First-principles data

formula & symmetry & system & functional & remark & result & measured \\
\hline
Fe2 Pd1 Pt1 & P4/mmm & - & SevenNet-l3i5 (machine-learned potential) & - & C44 64.77 GPa; VRH Poisson's ratio 0.367; v_L (polycrystal) 4.503 km s⁻¹; polycrystalline shear wave velocity 2.065 km s⁻¹; Debye temperature from elastic wave velocities 287.7 K & - \\
Cu2S (dicopper sulfide) & Pn-3m & - & DFT-LDA & - & calculated energy gap 1.4 eV & Cu2S (P21/c): band gap = 1.2 eV (indirect) \\
As1 Ba1 Bi1 Sb1 & Cm & - & DFT (PBEsol) & - & calculated energy gap 0.0 eV & - \\
C1 V1 Zr1 & C2/m & - & r2SCAN meta-GGA & - & density 6.108 g/cm³; avg. NN distance r_NN 2.090 Å; lattice parameter along the a axis 10.60 Å; b-axis length 3.151 Å; c 5.337 Å; conventional unit cell angle β 109.9 ° & - \\
Be1 S4 Zn3 & Amm2 & - & r2SCAN meta-GGA & - & CBM effective mass 0.24 mₑ & - \\
rock-salt InN & Fm-3m & - & optB88-vdW & - & atomic volume 13 Å³/atom & InN (P63mc): volume = 15.39 Å³/atom (diffraction) \\
Ir1 Ru3 Sr8 & Pm-3m & - & PET-OMat-S (machine-learned potential) & doubtful: the cell and its end members may not have kept one structure & mixing energy relative to Sr2Ir and Sr2Ru in the Fm-3m structure -4.455 meV/atom & - \\
Mg3Cu2Se5 & R-3m & - & MACE-MPA-0 (machine-learned potential) & - & shear modulus (VRH average) 17.10 GPa; VRH-averaged elastic modulus E 47.26 GPa; C11 95.19 GPa; C12 59.57 GPa; C13 48.13 GPa; C33 100.8 GPa & - \\
Ag1 K1 Te1 & P4/nmm & - & HSE06 hybrid DFT & - & atomic volume 31 Å³/atom & - \\
Ag1 Cu1 V2 & P4mm & - & rev-vdW-DF2 & - & electronic density of states near the Fermi level (within about 0.2 eV) 1.023 states/eV per atom; average Fermi velocity 2.827 10⁵ m/s & - \\
Ag1 Au1 I2 & P63/mmc & on the lattice of KAuI2 & DFT (PBEsol) & - & lowest q = 0 optical phonon frequency ν_opt (minus sign if imaginary) -63.11 1/cm; direction-averaged optical dielectric constant 4.105; n_∞ (orientational average) 2.026 & - \\
O12 Pb1 Sr4 Zr3 & P-1 & - & r2SCAN meta-GGA & - & mean separation ⟨d⟩ between lead and its 6 closest neighbors 2.160 Å & - \\
CsO & Cmce & +2.25% uniaxial strain along [010], other dimensions held & DFT (PBEsol) & - & strain energy 1.613 meV/atom; uniaxial stress (tension positive) 0.886 GPa & - \\
F3 Mg3 N1 & Pm-3m & - & PET-OMAD-S (machine-learned potential) & - & atomic volume 11 Å³/atom & volume = 10.71 Å³/atom (diffraction) \\
Hf1 In8 Ta3 & I4/mmm & - & MACE-MPA-0 (machine-learned potential) & - & atomic volume 22 Å³/atom & - \\
Al2 As1 Ga2 Sb3 & P3m1 & - & HSE06 hybrid DFT & doubtful: it includes the strain energy of another functional's geometry & formation enthalpy -0.3 eV/atom & - \\
zinc-blende CdTe & F-43m & - & DFT-LDA & - & atomic volume 33 Å³/atom & volume = 34.01 Å³/atom (diffraction) \\
Hf1 O8 Pb1 Zr2 & I-42m & at 7.5 GPa & DFT (PBEsol) & - & lowest q = 0 optical phonon frequency ν_opt (minus sign if imaginary) 68.03 1/cm; direction-averaged optical dielectric constant 6.031; n_∞ (orientational average) 2.456; optical anisotropy Δn (n_e − n_o) -0.145 & - \\
KMg2Cd2Sb3 & R-3m & - & HSE06 hybrid DFT & - & formation enthalpy -0.4 eV/atom & - \\
AlSe (aluminium monoselenide) & C2/m & - & r²SCAN+D3(BJ) & - & density 3.359 g/cm³; avg. NN distance r_NN 2.449 Å; lattice parameter along the a axis 10.13 Å; b-axis length 3.752 Å; conventional unit cell angle β 105.8 °; mean distance d_avg of the 4 nearest atoms from the Al site 2.484 Å & - \\
Au1 Sc4 Zn3 & P4/mmm & - & DFT (PBEsol) & - & calculated energy gap 0.0 eV & - \\
Ta2 V3 & Fmmm & - & DFT-LDA & - & calculated energy gap 0.0 eV & - \\
Al2CO & I-42d & -2% uniaxial strain along [100] & r2SCAN meta-GGA & - & strain energy 1.369 meV/atom; uniaxial stress (tension positive) -1.836 GPa & - \\
ordered Mg0.4Zn0.6O & I4/mmm & - & DFT (PBEsol) & - & atomic volume 10 Å³/atom & - \\
In2 Mn1 & P4/mmm & - & PET-OMat-S (machine-learned potential) & - & lowest q = 0 optical phonon frequency ν_opt (minus sign if imaginary) 78.26 1/cm & - \\
C2 Li1 O2 & C2/m & +1% biaxial strain in the (010) plane & r2SCAN meta-GGA & - & strain energy 0.719 meV/atom; mean in-plane stress σ_∥ (positive = tensile) 1.031 GPa & - \\
Ca2PdCuP2 & P-6m2 & - & DFT (PBEsol) & - & lattice parameter along the a axis 4.003 Å; c 8.093 Å; density 4.614 g/cm³; avg. NN distance r_NN 2.563 Å & - \\
ordered BeTe0.5S0.5 & P2/m & - & rVV10 & - & CBM effective mass 0.51 mₑ & - \\
Ba3 O9 Sc4 & R-3 & - & MACE-MPA-0 (machine-learned potential) & without LO-TO splitting & highest optical phonon frequency at Γ 687 1/cm & - \\
Ag2 Ca1 In1 S4 & I-42m & - & HSE06 hybrid DFT & - & formation enthalpy -0.8 eV/atom & - \\
Mg2V2O7 & P-1 & -1% biaxial strain in the (010) plane & r2SCAN meta-GGA & - & static dielectric constant ε_0 12 & unstrained Mg2V2O7 (P-1): static permittivity = 10.5 (polycrystal, microwave dielectric measurement) \\
Na2 Sn1 Te4 Zn1 & I-4 & - & HISS+SOC & - & calculated energy gap 2.2 eV & - \\